DFT-PBEsol gives the (100) surface of Ti5NbN6 (space group C2/m) (d_slab = 6.4 Å) a workfunction of 3.0 eV.

DFT (r2SCAN) predicts that In2GaP2As (space group Imm2) has a length of lattice vector a of 4.116 Å, a length of lattice vector b of 12.31 Å, a lattice parameter c of 5.838 Å, a calculated density of 4.898 g/cc, a mean NN distance of 2.444 Å and a shortest interatomic distance d_min of 2.363 Å.

HSE06@PBE predicts that the (11-20) surface of ordered Cd0.25Zn0.75O (space group P3m1) (d_slab = 4.9 Å) has a calculated bandgap of 2.9 eV. When Cd0.25Zn0.75O (alloy, P63mc) is measured, the band gap is 2.46 eV (film, near-band-edge luminescence).

DFT-PBEsol predicts that the (010) surface of ordered Sn0.5Si0.5O2 (space group Cmmm) (d_slab = 9.7 Å) has a specific surface energy of 1.3 J/m^2.